Simulation summary

Na16In4GeTe12 (I23), gap: HSE06, wavelength: 248, thickness: 500; an independent-particle absorption spectrum with spin-orbit coupling (r²SCAN, with HSE06's shift); calculated SOC-included offset of the absorption edge above Eg: 0.04 eV; refractive index at 248 nm including spin-orbit coupling: 2.55; birefringence Δn at 248 nm including spin-orbit coupling: 0.000
Ga2S3 (Cmc21); r²SCAN; bulk elastic modulus: 34 GPa; vs observed: Ga2S3 (Cc): bulk modulus 49 GPa (powder, high-pressure X-ray diffraction data of Lai et al.)
orthorhombic TaPo2Te3 (Cmcm, no. 63); vdW-DF-cx; ΔHf: -0.12 eV atom⁻¹
monoclinic aluminum sulfide (AlS) (P2/m, no. 10); r²SCAN; ΔHf: -1.00 eV atom⁻¹
monoclinic zinc nickel oxide (Zn2Ni3O8) (C2/m, no. 12); Boltzmann equation in r²SCAN+U; coherence fraction κC/κL at 300 K (r2SCAN+U, BTE): 1.75 %; κL,max/κL,min at 300 K from the r²SCAN+U phonon BTE: 1.75; smallest principal value of the lattice thermal conductivity tensor at 300 K from the Boltzmann transport equation with r²SCAN+U: 12.72 W/mK; mean fractional linewidth ⟨Γ/ω⟩ at T = 300 K from the r2SCAN+U phonon Boltzmann equation: 1.10 %; average lattice thermal conductivity at 300 K (r2SCAN+U): 17.5 W/mK
hexagonal Ge2S3 (P6_3/mmc, no. 194); r²SCAN, from the optical spectrum; plasma frequency ωp of the free electrons: 3.82 eV
hexagonal lanthanum manganese copper phosphide (La2Mn3Cu9P7) (P-6, no. 174); r²SCAN; bulk elastic modulus: 113 GPa
trigonal SnGe2Te3 (P3m1, no. 156); r²SCAN+rVV10; cell volume per atom: 28.7 Å^3/atom
monoclinic potassium barium tin telluride (K2BaSnTe4) (P2_1/c, no. 14), temperature: 300; Boltzmann equation in PET-MAD, on a structure that the potential relaxed and DFT didn't; mean relative phonon linewidth at 300 K (BTE, machine-learning potential): 20.79 %
Ti2Nb7Ag3Cd4 (P4/mmm), spin-orbit: if heavy; r²SCAN with the coupling to phonons; Sommerfeld constant from r2SCAN with any spin-orbit coupling correction included: 67.33 mJ/(mol K²)
tetragonal silver cobalt tin sulfide (Ag2CoSnS4) (I-4, no. 82); r²SCAN+rVV10; cell volume per atom: 22.2 Å^3/atom
rhombohedral MgGe3Se6 (R3, no. 146); HSE06; calculated band-gap energy: 0.64 eV